1. SiMe(N1CCC1)3, 120 °C: B3LYP-D3(BJ) saddle-point energy on oxide -0.01 eV, reaction energy E$_{rxn}$ on the oxide substrate -0.75 eV
2. Rh$_{6}$Ir$_{3}$Au [#123]: DFT (PBEsol) mass density 16.47 g/cm³, density of states at the Fermi level 1.03 per eV per atom
3. hexagonal LaBr3 [P63/m], no spin: r2SCAN meta-GGA V/N 31.8 Å³ per atom [measured: LaBr3 (P63/m): volume 30.98 Å³/atom (diffraction)]
4. CaRu$_{2}$P$_{2}$ [#139]: r2SCAN meta-GGA V/N 16.2 Å³ per atom
5. SiC: 4H-SiC with 2 C and 1 O added, and 1 Si removed, in charge state −1, structure c80c43: our DFT code (PBEsol) energy referenced to the starting point -15.18 eV
6. Sc$_{2}$Sb [#129]: DFT (PBE) V/N 23.4 Å³ per atom [measured: volume 23.09 Å³/atom (293 K, diffraction)]
7. CsRbS$_{2}$ [#59]: HSE06 hybrid DFT calculated band-gap energy 2.81 eV
8. cristobalite-type BAsO$_{4}$ [#82]: r2SCAN+rVV10, averaged at 300 K mean hole effective mass m$_{h}$* 3.04 mₑ
9. SbO(PO4) [C2/c]: r2SCAN meta-GGA calculated band-gap energy 3.65 eV
10. BaCd$_{2}$TeO$_{6}$ [#146]: r2SCAN+rVV10 V/N 13.7 Å³ per atom
11. 20 µm of 4H-AlGaN2, doped to 2e15 cm⁻³: PBE electron-phonon scattering with PBE bands corrected to HSE06, in an energy-diffusion equation electron drift velocity at breakdown 0.747 10⁷ cm/s
12. AlSb grown at 680 °C (anion share 0.5) with Zn at a doping level of 10^18.7 cm⁻³: our DFT code (r2SCAN) (remark: in holes, at the solubility limit) common logarithm of the doping limit per cubic centimetre 20.25
13. GaSb–GaAs mixed crystal with 20% GaAs and Zn impurities at a density of 10^19.7 cm⁻³ (growth conditions: 700 °C, anion share 0.42): VASP (PBEsol with hybrid band edges) base-10 logarithm of the hole concentration per cm³ 19.70, acceptor ionization energy 0.0130 eV, dopant supersaturation -0.245 eV
14. Nb$_{6}$Mo$_{3}$O$_{18}$(SeO$_{3}$)$_{4}$(SeO$_{4}$)$_{2}$ [#5]: HSE06+D3 formation energy -1.67 eV/atom
15. ZnO [#186]: a learned potential, on slabs that it relaxed and DFT didn't average surface energy of the equilibrium crystal shape from slabs relaxed with a machine-learned potential rather than DFT 1.61 J/m2, Wulff area fraction of the main facet family from slabs relaxed with a machine-learning potential but not with DFT 36 %, flatness of the equilibrium crystal shape from slabs relaxed with a machine-learning potential rather than DFT 1, elongation of the equilibrium crystal shape from slabs relaxed with a machine-learned potential rather than DFT 2.09, Wulff shape sphericity (MLIP-relaxed slabs, no DFT relaxation) 0.89
16. Zr$_{5}$Ga$_{2}$Si [#63]: the learned potential PET-MAD, at its own relaxed structure and not DFT's volume after relaxation with a machine learning potential 20.05 Å³ per atom, MLFF-predicted E$_{form}$ after MLFF relaxation -0.698 eV/atom, machine-learned force field energy above the hull of competing phases at MLFF-optimised geometries 13 meV/atom